Simulation summary

alpha-MnAs
functional: OFR2
energy of formation: -0.3 eV per atom
experiment: formation enthalpy -57 kJ/mol (hexagonal, 298 K)

Heusler Pd$_2$TiSn in No. 225
functional: AM05
energy of formation: -0.6 eV per atom

scacchite (MnCl2) in R-3m
functional: r2SCAN+D3
remark: D3 may have made this false
energy of formation: -1.7 eV per atom
experiment: formation enthalpy -481 kJ/mol (trigonal, 298 K)

α-Co$_2$Si
functional: MS2
energy of formation: -0.3 eV per atom
experiment: formation enthalpy -27.6 kcal/mol (Co2Si type, orthorhombic)

rocksalt TmAs in No. 225
functional: r2SCAN+D4
energy of formation: -1.8 eV per atom
experiment: formation enthalpy -72.8 kcal/mol (NaCl structure)

C11b MoSi$_2$
functional: DFT-r2SCAN
energy of formation: -0.5 eV per atom
experiment: formation enthalpy -131 kJ/mol (298 K, thermochemical tables)

alpha-CdSO₄ in Pmn2₁
functional: PBE0
energy of formation: -1.4 eV per atom
experiment: formation enthalpy -933.2 kJ/mol, or -1.612 eV/atom (powder, standard thermochemical table)

cubic Sc$_2$O$_3$ in No. 206
functional: DFT-PBEsol
energy of formation: -3.6 eV per atom
experiment: formation enthalpy -1870 kJ/mol

LiNb$_3$O$_8$ in No. 14
functional: HSEsol
energy of formation: -2.8 eV per atom

beta-GaN
functional: OFR2
energy of formation: -0.6 eV per atom
experiment: GaN (P63mc): formation enthalpy -160 kJ/mol (298 K, thermochemical tables)

α-Na$_3$AlF$_6$
functional: HSE06+D3
energy of formation: -3.3 eV per atom
experiment: formation enthalpy -3309.5 kJ/mol (α, 298 K)

goslarite (ZnSO$_4$·7H$_2$O)
functional: r2SCANh
energy of formation: -1.2 eV per atom
experiment: formation enthalpy -735.79 kcal/mol for ZnSO4(H2O)7 (298 K)

rocksalt YbTe
functional: r2SCAN+D3
energy of formation: -1.9 eV per atom

MgAl$_2$O$_4$ spinel in No. 227
functional: DFT-PBE
energy of formation: -3.0 eV per atom
experiment: formation enthalpy -2299.9 kJ/mol (spinel)

alpha-Sr3(PO4)2 in R-3m
functional: vdW-DF-cx
energy of formation: -3.0 eV per atom
experiment: formation enthalpy -985.4 kcal/mol, or -3.287 eV/atom (298 K)

alpha-KHF2 in I4/mcm
functional: BEEF-vdW
energy of formation: -2.3 eV per atom
experiment: formation enthalpy -221.72 kcal/mol (α, 298 K)